DFT results

Within DFT-PBEsol, T2-W₅B₂Si is found to have a computed band gap of 0.00 eV. In experiments on it, the band gap is 0 eV (Mo5SiB2 type (T2), a metal, no gap).

Within GW (G0W0@PBE), ordered Mg₀.₅Zn₀.₅O (R3m) (external pressure of 8 GPa) is found to have a computed band gap of 3.65 eV. Measurements on Mg0.5Zn0.5O (alloy) find a band gap of 4.5 eV (film).

VSnPtSe₆ (P3m1) was studied in rev-vdW-DF2, where its computed band gap equals 0.00 eV.

Within GW (G0W0@LDA), InBN₂ (P3m1) (external pressure of 6 GPa) is found to have a computed band gap of 1.61 eV.

Within DFT-PBE, PtPdNi₂ (Pmmm) is found to have a computed band gap of 0.00 eV.

Within DFT-PBE, Ga₃Al₄P₂As₅ (Cm) ((010)-plane biaxial strain: -2%) is found to have a computed band gap of 1.16 eV.

Within vdW-DF-cx, ordered CdTe₀.₅Se₀.₅ (Cm) (-1.5% [010] uniaxial strain) is found to have a computed band gap of 0.51 eV.

Within DFT-PBEsol, Fe₃NiB₂ (Cmcm) ((001) biaxial strain, ε∥ = +2%, ε⊥ = 0) is found to have a computed band gap of 0.00 eV.

B4N3P (Cm) (+0.75% biaxial strain in the (001) plane) was studied in GFN1-xTB (tight binding), where its computed band gap equals 3.53 eV.

Ga₃P₂As (I4̄m2) (same cell size and shape as In₃P₂As) was studied in WC, where its computed band gap equals 0.00 eV.

Sn3S5Se (P3m1) (-1.5% biaxial strain in the (0001) plane) was studied in PBE+D3(BJ), where its computed band gap equals 0.63 eV.

A sheet of WSeTe was studied in DFT-PBEsol, where its computed band gap equals 1.47 eV.

Within SCAN, YMn6Sn6 (P6/mmm) (+1.2% uniaxial strain along [0001]) is found to have a computed band gap of 0.00 eV.

kesterite-type Cu₂ZnGeSe₄ was studied in DFT-PBEsol, where its computed band gap equals 0.00 eV. Measurements on it find a band gap of 1.38 eV (powder, diffuse reflectance).

RbLaMn₄As₄ (C2/m) (applied [010]–[001] shear of +4.5%) was studied in DFT-PBE, where its computed band gap equals 0.00 eV.

Within RPBE, a two-dimensional structure of WS₂ is found to have a computed band gap of 1.75 eV.

HfVSe₄ (P2/m) (same cell size and shape as HfTaSe₄) was studied in DFT (LDA), where its computed band gap equals 0.00 eV.

Within WC, a two-dimensional structure of PbBi₂Se₄ is found to have a computed band gap of 0.95 eV.

Within BLYP, TiSiO₄ (F4̄3m) (external pressure of 4 GPa) is found to have a computed band gap of 4.11 eV.

BiIn₂GaO₆ (R3) was studied in HSE06@PBE, where its computed band gap equals 2.63 eV.

Within hybrid DFT (HSE06), CuCr₂S₂Te₂ (Cm) ((100)-plane biaxial strain: -2.25%) is found to have a computed band gap of 0.00 eV.

Ti₂NbMoN₄ (P3m1) (+0.5% [11̄00] uniaxial strain) was studied in DFT-PBE, where its computed band gap equals 0.00 eV.

chalcopyrite CuGaTe₂ ((001)-plane biaxial strain: +1.6%) was studied in PBE0, where its computed band gap equals 1.64 eV. In the lab, unstrained CuGaTe2 (chalcopyrite, I-42d) shows a band gap of 1.18 eV.

ε-In₂S₃ was studied in DFT (LDA) (remark: doubtful: the gap is so narrow that the bands may be crossed or inverted), where its computed band gap equals 0.07 eV. Measurements on In2S3 (I41/amd) find a band gap of 2.12 eV (powder, optical characterisation).